{"formula": "rocksalt EuO", "measured": "Debye temperature = 350 K", "xc": "HSE06+D3", "Debye characteristic temperature [K]": 361}
{"formula": "NaOsO3", "sg": "Pnma", "measured": "band gap = 0.1 eV (extrapolated to 0 K, by optical conductivity)", "xc": "r²SCANh", "theoretical minimum direct band gap [eV]": 1.54}